Simulation summary

crystal	symmetry	system	theory	remark	result	observed
rhombohedral MgLa2CrO6	R-3	(0001) biaxial strain, ε = +1.6%	WC	-	density of states within about 0.2 eV of the Fermi level 0.538 states/eV per atom; spin polarisation near the Fermi level 100 %; largest spin moment on one atom 1.745 μB	-
monoclinic FeV2S6	C2/m	+2% [010] uniaxial strain, lateral dimensions fixed	optPBE-vdW	-	density of states within about 0.2 eV of the Fermi level 0.406 states/eV per atom	-
trigonal PbGe3	P3m1	-	DFT (LDA)	-	density of states within about 0.2 eV of the Fermi level 0.336 states/eV per atom	-
TiV2Cu	P4mm	-	DFT-r2SCAN	-	density of states within about 0.2 eV of the Fermi level 1.103 states/eV per atom; mean Fermi velocity 2.562 10⁵ m/s	-
Cu2Sb-type MnAlGe	-	-	DFT-HSE06	-	density of states within about 0.2 eV of the Fermi level 0.261 states/eV per atom; spin polarisation near the Fermi level -12.17 %; largest spin moment on one atom 3.848 μB	ordered moment = 1.7 μB (Cu2Sb type, for Mn, M(I) site)
Cr3Ge	Pm-3n	+0.5% uniaxial strain along [111]	DFT-r2SCAN	-	density of states within about 0.2 eV of the Fermi level 0.719 states/eV per atom; energy relative to the unstrained cell 0.298 meV/atom; uniaxial stress, positive in tension 1.714 GPa	-
tetragonal Zr5Zn2Al	I4/mmm	-	DFT (LDA)	-	density of states within about 0.2 eV of the Fermi level 0.894 states/eV per atom	-
tetragonal YZrN2	P4/mmm	-	rMS-RPBEl	-	density of states within about 0.2 eV of the Fermi level 0.226 states/eV per atom; mean Fermi velocity 8.883 10⁵ m/s	-
AuIn2Bi	R3m	on the lattice of AgIn2Bi	r2SCAN+D4	-	density of states within about 0.2 eV of the Fermi level 0.380 states/eV per atom; mean Fermi velocity 9.644 10⁵ m/s	-
Mg2ScO4	I4/mmm	-	DFT-r2SCAN	-	density of states within about 0.2 eV of the Fermi level 0.750 states/eV per atom	-
hexagonal Hf4AlC2Se	P-6m2	(0001) biaxial strain, ε = -0.75%	DFT-r2SCAN	-	density of states within about 0.2 eV of the Fermi level 0.179 states/eV per atom; energy relative to the unstrained cell 1.956 meV/atom; mean in-plane stress, positive in tension -2.630 GPa	-
tetragonal Pb2CaNAs	P4/mmm	-	rev-vdW-DF2	-	density of states within about 0.2 eV of the Fermi level 0.395 states/eV per atom	-
1T-PdSe2	P-3m1	+2.4% uniaxial strain along [0001], other dimensions held	WC	-	density of states within about 0.2 eV of the Fermi level 0.407 states/eV per atom; mean Fermi velocity 4.785 10⁵ m/s	-
trigonal Zr3Pd4In2	P-3m1	at 9 GPa	DFT-HSE06	-	density of states within about 0.2 eV of the Fermi level 0.357 states/eV per atom	-
Nb7W	I4/mmm	-	DFT-HSE06	-	density of states within about 0.2 eV of the Fermi level 1.006 states/eV per atom; elastic constant C13 146.9 GPa; elastic constant C33 304.5 GPa; Poisson's ratio (Hill average) 0.428; longitudinal speed of sound in a polycrystal 4.904 km/s; transverse speed of sound in a polycrystal 1.743 km/s	-
monoclinic Ca3Ga4Si2	C2/m	ε_[100] = -2%, uniaxial	DFT-r2SCAN	-	density of states within about 0.2 eV of the Fermi level 0.269 states/eV per atom; energy relative to the unstrained cell 2.663 meV/atom; uniaxial stress, positive in tension -1.880 GPa	-
rhombohedral Au2CuGe4	R-3m	-	r2SCAN+rVV10	-	density of states within about 0.2 eV of the Fermi level 0.377 states/eV per atom	-
Fe3Ge	Pm-3m	+1% biaxial strain in the (001) plane	DFT-PBEsol	-	density of states within about 0.2 eV of the Fermi level 0.775 states/eV per atom; mean Fermi velocity 2.372 10⁵ m/s; spin polarisation near the Fermi level -65.50 %; largest spin moment on one atom 2.176 μB; energy relative to the unstrained cell 0.984 meV/atom; mean in-plane stress, positive in tension 1.379 GPa	unstrained Fe3Ge (Pm-3m): ordered moment = 2.2 μB (for Fe, by magnetisation measurements)
Nb6AlSnC2	Fm-3m	-	DFT-PBEsol	-	density of states within about 0.2 eV of the Fermi level 1.459 states/eV per atom	-
tetragonal CaPdGa2Ge	I4mm	-	DFT-r2SCAN	-	density of states within about 0.2 eV of the Fermi level 0.297 states/eV per atom	-
tetragonal TaPd	P4/nmm	(001) biaxial strain, ε = +3%	DFT-r2SCAN	-	density of states within about 0.2 eV of the Fermi level 0.518 states/eV per atom; mean Fermi velocity 4.588 10⁵ m/s; energy relative to the unstrained cell 27.44 meV/atom; mean in-plane stress, positive in tension 8.757 GPa	-
tetragonal Ca2NiAu3Ga4	P-4m2	(100) biaxial strain, ε = +1.2%	DFT (LDA)	-	density of states within about 0.2 eV of the Fermi level 0.478 states/eV per atom	-
trigonal NaZr2Cl6	P-31m	-	DFT-HSE06	-	density of states within about 0.2 eV of the Fermi level 0.775 states/eV per atom	-
cubic CoTa	Pm-3m	-	SCAN	not the ground state	density of states within about 0.2 eV of the Fermi level 0.319 states/eV per atom; mean Fermi velocity 4.725 10⁵ m/s; spin polarisation near the Fermi level 26.35 %; largest spin moment on one atom 1.646 μB	-